{"formula": "FeVO(PO4)", "sg": "C2/c", "xc": "r2SCAN+U", "max. atomic moment [Bohr magnetons]": 3.56, "μ_0M [T]": 0.26}
{"formula": "rubidium manganese oxide (Rb3MnO3)", "sg": "C2/m", "xc": "r2SCAN meta-GGA", "max. atomic moment [Bohr magnetons]": 2.93, "μ_0M [T]": 0.00, "FM stabilisation energy against the most favourable competing order [meV per magnetic atom]": -95}
{"formula": "NaBiCu2F8", "sg": "I422", "xc": "r2SCAN meta-GGA", "max. atomic moment [Bohr magnetons]": 0.76, "μ_0M [T]": 0.00, "FM stabilisation energy against the most favourable competing order [meV per magnetic atom]": -2}
{"formula": "lanthanum manganese niobium oxide (La3Mn2NbO9)", "sg": "P321", "xc": "r2SCAN+U", "max. atomic moment [Bohr magnetons]": 4.13, "μ_0M [T]": 0.00, "FM stabilisation energy against the most favourable competing order [meV per magnetic atom]": -26}
{"formula": "Tb7OsPt", "sg": "Cc", "xc": "r2SCAN meta-GGA", "remark": "4f moments left out", "max. atomic moment [Bohr magnetons]": 0.22, "μ_0M [T]": 0.05, "magnitude of the spin polarization at the Fermi level [%]": 10}
{"formula": "iron selenide (Fe2Se5)", "sg": "Cmm2", "xc": "r2SCAN meta-GGA", "max. atomic moment [Bohr magnetons]": 3.20, "μ_0M [T]": 0.00, "magnitude of the spin polarization at the Fermi level [%]": 0.0, "FM stabilisation energy against the most favourable competing order [meV per magnetic atom]": -444}
{"formula": "MnFe(BO3)(CO3)", "sg": "P2/c", "xc": "r2SCAN+U", "max. atomic moment [Bohr magnetons]": 4.20, "μ_0M [T]": 0.00, "FM stabilisation energy against the most favourable competing order [meV per magnetic atom]": -78}
{"formula": "intermetallic Co2VGa", "sg": "Fm-3m", "xc": "r2SCAN meta-GGA", "max. atomic moment [Bohr magnetons]": 1.12, "μ_0M [T]": 0.50, "magnitude of the spin polarization at the Fermi level [%]": 100, "FM stabilisation energy against the most favourable competing order [meV per magnetic atom]": 102, "measured": "saturation moment per atom 0.5 μB (2 K, vibrating sample magnetometry)"}
{"formula": "nickel titanium iridium oxide (NiTiIrO6)", "sg": "P312", "xc": "r2SCAN+U", "max. atomic moment [Bohr magnetons]": 1.61, "μ_0M [T]": 0.00, "magnitude of the spin polarization at the Fermi level [%]": 0.0, "FM stabilisation energy against the most favourable competing order [meV per magnetic atom]": -74}
{"formula": "Ti3O4", "sg": "Cmcm", "xc": "r2SCAN meta-GGA", "max. atomic moment [Bohr magnetons]": 0.54, "μ_0M [T]": 0.00, "magnitude of the spin polarization at the Fermi level [%]": 0.0, "FM stabilisation energy against the most favourable competing order [meV per magnetic atom]": -6}
{"formula": "NaMn2CrO6", "sg": "C2/c", "xc": "r2SCAN+U", "remark": "the magnetic order is undecided", "max. atomic moment [Bohr magnetons]": 2.73, "μ_0M [T]": 0.86, "FM stabilisation energy against the most favourable competing order [meV per magnetic atom]": 0.0}
{"formula": "MnCrS2", "sg": "Pmc21", "xc": "r2SCAN+rVV10", "remark": "the magnetic order is undecided", "max. atomic moment [Bohr magnetons]": 4.05, "μ_0M [T]": 0.14, "magnitude of the spin polarization at the Fermi level [%]": 100, "FM stabilisation energy against the most favourable competing order [meV per magnetic atom]": -120}
{"formula": "GdAuIn", "sg": "P-62m", "xc": "r2SCAN meta-GGA", "max. atomic moment [Bohr magnetons]": 7.13, "μ_0M [T]": 0.00, "magnitude of the spin polarization at the Fermi level [%]": 0.0}
{"formula": "LiMnN", "sg": "P4/nmm", "xc": "r2SCAN+rVV10", "max. atomic moment [Bohr magnetons]": 3.34, "μ_0M [T]": 0.00, "FM stabilisation energy against the most favourable competing order [meV per magnetic atom]": -700}
{"formula": "manganese iron selenide (Mn3Fe2Se6)", "sg": "C2", "xc": "r2SCAN meta-GGA", "max. atomic moment [Bohr magnetons]": 4.11, "FM stabilisation energy against the most favourable competing order [meV per magnetic atom]": -315}
{"formula": "rubidium sodium manganese fluoride (Rb2NaMn3F12)", "sg": "P-1", "xc": "r2SCAN+U", "remark": "the magnetic order is undecided", "max. atomic moment [Bohr magnetons]": 3.30, "μ_0M [T]": 0.52, "FM stabilisation energy against the most favourable competing order [meV per magnetic atom]": 0.0}